First-principles data

Formula & System & Theory & Directionally averaged lattice thermal conductivity κ_L at 300 K [W m⁻¹ K⁻¹] & κ_lat ⊥ c at 300 K [W m⁻¹ K⁻¹] & c-axis κ_lat at 300 K [W m⁻¹ K⁻¹] & Orientation-averaged phonon thermal conductivity at 300 K for isotopically pure material [W m⁻¹ K⁻¹] & experiment \\
\hline
chalcopyrite ZnSnP₂ & +0.8% equibiaxial strain in (100) & PET-OMat-S+D3(BJ) (machine-learned potential) & 38.44 & 38.14 & 39.04 & 44.32 & unstrained ZnSnP2 (I-42d): thermal conductivity 4.2 W/(m K) (polycrystal, 300 K, flash thermal diffusivity) \\